DFT results

## rock-salt TiN (Fm-3m)
PBEsol results
volume: 9 Å³ per atom
measured: volume = 9.49 Å³/atom (diffraction)

## trigonal Al4Te2SeS (P3m1), at 2 gigapascals
GW (G0W0 from PBEsol) results
computed band gap: 1.4 eV

## Ti2W5 (Fmmm)
EAM (force field) results
remark: without LO-TO splitting
highest zone-center phonon frequency: 274 cm⁻¹

## KScSn2O6 (P4/mmm)
MACE-MPA-0+D3(BJ) (machine-learned potential) results
volume: 13 Å³ per atom

## tetragonal InPd5As (P4/mmm), under biaxial strain of -3% in the (001) plane
LDA results
computed band gap: 0.0 eV

## FeCoPdCu (Pmmm), +3% biaxial strain in the (001) plane
BLYP results
density of states within about 0.2 eV of the Fermi level: 0.883 states/eV per atom
mean Fermi velocity: 2.850 10⁵ m/s
spin polarisation near the Fermi level: -64.71 %
largest spin moment on one atom: 2.959 μB

## trigonal Ga2InAs3 (P3m1)
LDA results
formation energy: -0.2 eV per atom

## tetragonal Pd4Ba2PSi3 (P4mm)
PBE results
formation energy: -0.7 eV per atom

## hexagonal NbN (P63mc), at 3 gigapascals
PBEsol results
lattice constant a: 3.132 Å
lattice constant c: 5.949 Å
density: 7.026 g/cm³
mean distance to the nearest neighbour: 1.958 Å
shortest distance from N to its first shell of neighbours: 1.958 Å
longest distance from N to its first shell of neighbours: 2.074 Å
measured: NbN (δ, cubic, B1 (rock-salt), Fm-3m) at ambient pressure: density = 8.47 g/cm³ (calculated from X-ray lattice constants)

## hexagonal CoMnSSe (P-6m2)
PBE results
remark: doubtful
formation energy: -0.3 eV per atom

## wurtzite CdTe
PBE+D3 results
computed band gap: 0.9 eV
measured: CdTe (P63mc): band gap = 1.47 eV (film, UV-Vis absorption)

## hexagonal Cu2PI (P-6m2), at 1.5 gigapascals
PBE+D3(BJ) results
lattice constant a: 4.036 Å
lattice constant c: 18.21 Å
density: 5.526 g/cm³
mean distance to the nearest neighbour: 2.380 Å
shortest distance from Cu to its first shell of neighbours: 2.274 Å
longest distance from Cu to its first shell of neighbours: 2.661 Å